Computed values

r2SCAN+SOC run on cubic MgCuSn (F-43m) finished: V/N = 19.6 Å3/atom [measured: volume = 20.09 Å³/atom (diffraction)]
HSE06 run on MgAuZn2 (I4/mmm) finished: Debye temperature ΘD from the average sound velocity = 258.7 K
mBEEF run on PbSi2CGe2 (P3m1), +3% biaxial strain in the (11-20) plane finished: DOS near EF (about ±0.2 eV) = 0.047 states/eV per atom, energy relative to the unstrained structure = 19.57 meV atom⁻¹, average in-plane stress (σxx + σyy)/2 (tensile > 0) = 5.136 GPa
PET-OMat-S (machine-learned potential) run on rhombohedral LaGaSe2 (R-3m) finished: modulus of rigidity (Hill average) = 20.88 GPa, Young's modulus E in the Hill approximation = 51.84 GPa, single-crystal elastic constant C11 = 62.42 GPa, single-crystal elastic constant C12 = 19.37 GPa, single-crystal elastic constant C13 = 21.60 GPa, single-crystal elastic constant C33 = 51.15 GPa
PET-OMat-S (machine-learned potential) run on C49 hafnium disilicide (Cmcm), under biaxial strain of +1.5% in the (010) plane finished: energy relative to the unstrained structure = 5.618 meV atom⁻¹, average in-plane stress (σxx + σyy)/2 (tensile > 0) = 3.603 GPa
r²SCAN run on Co4Rh (I4/m), +1% biaxial strain in the (001) plane (remark: without LO-TO splitting) finished: top zone-centre optical mode = 239 1/cm
GAM run on monoclinic YScLu4Ta2O14 (C2/m) finished: hole effective mass mh* harmonically averaged over directions = 1.733 m_e
PBEsol run on orthorhombic Pt2B (Pnnm) finished: lattice constant a = 4.242 angstrom, lattice parameter b = 5.581 angstrom, lattice constant c = 3.262 angstrom, density = 17.25 g cm⁻³, mean nearest-neighbour (NN) spacing = 2.148 angstrom
PET-OMat-S (machine-learned potential) run on tetragonal Ta5Fe (P4/mmm), under biaxial strain of +2.4% in the (100) plane finished: lowest zone-center optical phonon frequency (negative if imaginary) = 55.16 1/cm
PBEsol run on monoclinic CaAgO2 (C2/m) finished: bulk modulus B = 104 GPa
r2SCAN+SOC run on In4Al2PSb5 (P3m1), +3% biaxial strain in the (0001) plane (remark: doubtful: the gap is so narrow that the bands may be crossed or inverted) finished: computed smallest valence-to-conduction band gap at the same k-point = 0.025 eV
PBEsol run on MgNi2Sb (Fm-3m) finished: V/N = 14.1 Å3/atom [measured: volume = 13.84 Å³/atom (diffraction)]
RPA@r2SCAN run on monoclinic SrAsH (P2_1/m) finished: ΔEf = -0.82 eV per atom
vdW-DF-C09 run on tetragonal Pt3Ni2Cu (P4/mmm) (remark: doubtful: it includes the strain energy of another functional's geometry) finished: ΔEf = -0.09 eV per atom
HSE06 run on tetragonal PdCuSbO (P4/nmm) finished: DOS near EF (about ±0.2 eV) = 0.295 states/eV per atom, modulus of rigidity (Hill average) = 6.62 GPa, Young's modulus E in the Hill approximation = 19.08 GPa, single-crystal elastic constant C11 = 123.2 GPa, single-crystal elastic constant C12 = 99.48 GPa, single-crystal elastic constant C13 = 31.33 GPa
HSE03 run on tetrataenite (NiFe), under biaxial strain of +1% in the (110) plane finished: V/N = 12.1 Å3/atom [measured: unstrained NiFe (P4/mmm): volume = 11.49 Å³/atom (diffraction)]
PET-OMAD-S+D3(BJ) (machine-learned potential) run on K4SSe (R-3m) finished: single-crystal elastic constant C44 = 10.32 GPa, Hill-averaged Poisson ratio = 0.304, polycrystalline longitudinal sound velocity = 3.906 km s⁻¹, transverse wave speed cT in a polycrystalline solid = 2.072 km s⁻¹, Debye temperature ΘD from the average sound velocity = 215.5 K
r2SCAN+SOC run on rhombohedral Ge3Pb6C (R3m) finished: V/N = 31.1 Å3/atom
MACE-MPA-0 (machine-learned potential) run on Ni2GeS4 (I-42m) finished: single-crystal elastic constant C44 = 21.81 GPa, Hill-averaged Poisson ratio = 0.321, polycrystalline longitudinal sound velocity = 4.042 km s⁻¹, transverse wave speed cT in a polycrystalline solid = 2.077 km s⁻¹, Debye temperature ΘD from the average sound velocity = 258.0 K
r²SCAN run on NaCaBi (F-43m) finished: density = 4.315 g cm⁻³, mean nearest-neighbour (NN) spacing = 3.240 angstrom, lattice constant a = 7.482 angstrom, Bi-site bond length averaged over the 8 nearest neighbours = 3.240 angstrom
PET-MAD-S 1.6 (machine-learned potential) run on tetragonal ScRhAu2 (P4/mmm) finished: V/N = 16.7 Å3/atom
RS-DDH run on orthorhombic InGaO3 (Cmc2_1), -0.75% [100] uniaxial strain finished: computed band gap = 4.12 eV [measured: unstrained InGaO3 (β-Ga2O3 type, C2/m): band gap = 3.3 eV (approximate)]
LDA+U run on MnPd2PtO6 (Cmmm), +0.75% biaxial strain in the (001) plane finished: net magnetic moment μ = 0.46 Bohr magnetons per atom
EV93 run on cubic LaAlCl6 (Fm-3m) finished: CBM effective mass = 5.39 m_e
PBEsol run on orthorhombic CrIr (Pmma) (remark: without LO-TO splitting) finished: top zone-centre optical mode = 279 1/cm
AM05 run on rhombohedral ordered Sc0.5In0.25Al0.25N (R3m) finished: hole effective mass mh* harmonically averaged over directions = 0.545 m_e
r²SCAN run on CrB-type vanadium monoboride (Cmcm), -1.6% [010] uniaxial strain finished: computed band gap = 0.00 eV [measured: unstrained VB (Cmcm): band gap = 0 eV (metallic, no gap)]
PET-OMAD-S (machine-learned potential) run on tetragonal V2Pd (P4/nmm) finished: modulus of rigidity (Hill average) = 50.81 GPa, Young's modulus E in the Hill approximation = 139.8 GPa, single-crystal elastic constant C11 = 242.1 GPa, single-crystal elastic constant C12 = 159.8 GPa, single-crystal elastic constant C13 = 163.4 GPa, single-crystal elastic constant C33 = 233.7 GPa
HSE06+BSE run on tetragonal lutetium tantalate (LuTaO4) (I-4m2) (remark: doubtful) finished: exciton binding energy (lowest direct state) = 0.558 eV, excitation energy of the lowest-lying bright excitonic state = 3.961 eV, BSE refractive index at 589 nm = 2.187
MACE-MPA-0 (machine-learned potential) run on tetragonal KBaSc2O6 (P4/mmm) finished: lowest zone-center optical phonon frequency (negative if imaginary) = 89.26 1/cm
PBEsol run on cubic ordered FrBa0.5Sr0.5F3 (Fm-3m) finished: V/N = 23.4 Å3/atom
r²SCAN run on trigonal ordered Ba0.5Ca0.5AuAg (P-3m1), at 2 GPa finished: volumetric strain = -3.632 %